Computed values

1. HfZrTaNb₅S₁₂ [P1]: r2SCAN (remark: doubtful) harmonic average of the effective mass of holes over crystal directions 4.817 m_e
2. NaLi₂ScP₂ [P3̄m1]: HSE06 unit-cell parameter a 7.019 Å, cell length b 4.052 Å, unit-cell edge length c 7.051 Å, mass density 2.381 g/cc, average nearest-neighbor distance 2.521 Å, average bond length from Sc to its 6 closest atoms 2.780 Å
3. PtPd6Au [Fm-3m]: PBEsol theoretical bandgap energy 0.00 eV
4. VRuNi2 [P4/mmm]: PBEsol elastic constant C13 191.7 GPa, elastic constant C33 400.1 GPa, elastic constant C44 181.2 GPa, Poisson's ratio (Voigt–Reuss–Hill average) 0.287, longitudinal wave velocity of the polycrystalline aggregate 6.740 km s⁻¹, aggregate shear-wave velocity V_S 3.681 km s⁻¹
5. Ba2C2Te [C2/m]: MS-PBEl harmonic average of the effective mass of holes over crystal directions 0.769 m_e
6. Cd2Zn3S2Te3 [R3m], +1.6% biaxial strain in the (0001) plane: HSE06 min. optical phonon freq. at Γ (imag. as negative) 27.03 cm^-1
7. KLa₂RuO₆ [C2/m]: LDA (remark: not the ground state) magnetic moment 0.30 μ_B/atom
8. Al3GaN2As2 [Cmm2]: r²SCAN+SOC average DOS within approximately ±0.4 eV of the Fermi level 0.140 states/eV per atom
9. Cu₁₀InSn [C2/m], -2.4% equibiaxial strain in (010): HSE06 atomic volume 13.4 Å³/atom
10. SrYAgSe3 [C2/m]: PET-MAD-S 1.6 (machine-learned potential) atomic volume 26.4 Å³/atom
11. ScAuZnAl [F4̄3m]: PBEsol B_0 113 GPa
12. manganese diantimonide [I4/mcm]: r2SCAN average DOS within approximately ±0.2 eV of the Fermi level 0.470 states/eV per atom, largest on-site spin moment 3.876 μ_B [experiment: MnSb2 (Pnnm): ordered moment = 2.7 μB (for Mn, 4 K, powder neutron diffraction)]
13. YRuCu [Imma], +1% biaxial strain in the (001) plane: HSE06 theoretical bandgap energy 0.00 eV
14. IrRhAl₂ [Cmme]: PBEsol (remark: without LO-TO splitting) highest optical phonon frequency at Γ 420 cm^-1
15. Mg₃BeC₈ [Immm]: rVV10 E_f 0.39 eV/atom
16. Hg8S3Se5 [R3m]: PBEsol E_f -0.20 eV/atom
17. Ga₃Al₂As₅ [Imm2]: GW (G₀W₀@r²SCAN) theoretical bandgap energy 1.95 eV [experiment: Al0.40Ga0.60As (alloy, F-43m): band gap = 1.92 eV (film, 296 K, band-edge photoluminescence peak energy, composition by AES)]
18. SrCaAu₂ [Fm3̄m]: PET-MAD-S 1.6 (machine-learned potential) longitudinal wave velocity of the polycrystalline aggregate 2.986 km s⁻¹, aggregate shear-wave velocity V_S 1.588 km s⁻¹, Debye temperature Θ_D from the average sound velocity 179.1 K
19. VZrCN [I4₁md], cell parameters taken from VNbCN: HSE06 theoretical bandgap energy 0.00 eV
20. Pt₂CuLi [Pmmm], cell parameters taken from Pt₂CuZn: LDA (VWN) theoretical bandgap energy 0.00 eV
21. Rb₂Cu₂SSe [Amm2]: MACE-MPA-0 (machine-learned potential) E_f -0.74 eV/atom
22. magnesium tin nitride [I4̄2d]: PET-MAD-S 1.6 (machine-learned potential) E_f -0.51 eV/atom
23. AgAlSiSe₄ [I4̄]: r²SCAN+D3(BJ)+SOC E_f -0.63 eV/atom
24. SrMn2P2 [P-3m1], on the lattice of CaMn2P2: PBEsol+U+SOC average DOS within approximately ±0.2 eV of the Fermi level 0.692 states/eV per atom, largest on-site spin moment 1.609 μ_B, highest atom-resolved orbital moment m_L in absolute value 0.008 μ_B